Computed values

Calculations on LiBaBiICl₅ (space group P1) with PET-OMat-S (machine-learned potential) yield a cell volume per atom of 32.7 Å³ per atom.
Calculations on a sheet of InF with DFT-PBEsol yield an ionization energy of 4.83 eV.
With DFT-r2SCAN, we obtain for Fe₂RuNi₂Cu (space group C2) (parallel spin alignment) an average DOS within approximately ±0.4 eV of the Fermi level of 0.879 states/eV per atom, a spin polarisation of the electronic states near the Fermi level of -16.80 % and a highest spin moment of any atom of 3.063 Bohr magnetons.
Calculations on CoFePtNi (space group P4mm) with DFT-r2SCAN yield a calculated band gap of 0.00 eV.
Calculations on SiIBr₂ (space group C2/m) (at the lattice parameters of GeIBr₂) with rev-vdW-DF2 (remark: doubtful) yield an electron band mass of 1.10 m₀.
With DFT-PBEsol, we obtain for Mn₄Fe₂GaGe (space group Pmmm) an enthalpy of formation of -0.08 eV atom⁻¹.
Calculations on MoTiCSi (space group R3m) (at a pressure of 3 GPa) with vdW-DF-cx yield an average DOS within approximately ±0.2 eV of the Fermi level of 0.775 states/eV per atom and a mean Fermi speed of 3.415 10⁵ m/s.
With rev-vdW-DF2, we obtain for Mo₃VS₇Te (space group Pm) an average DOS within approximately ±0.4 eV of the Fermi level of 0.400 states/eV per atom.
Calculations on Ti₄O₅ (space group I4/m) (under biaxial strain of -2% in the (100) plane) with DFT-r2SCAN yield a cell volume per atom of 9.9 Å³ per atom.
With MACE-MPA-0 (machine-learned potential), we obtain for CsCl-type TiRu (uniaxial strain ∥ [111]: -1.5%) a cell volume per atom of 14.5 Å³ per atom. Experiment gives unstrained TiRu (Pm-3m) a volume of 14.42 Å³/atom (diffraction).
Calculations on Fe₆AlSi (space group R3̄m) with DFT-r2SCAN yield an enthalpy of formation of -0.18 eV atom⁻¹.
With DFT-HSE06, we obtain for BaZrSnO5 (space group C2/c) a calculated band gap of 4.20 eV.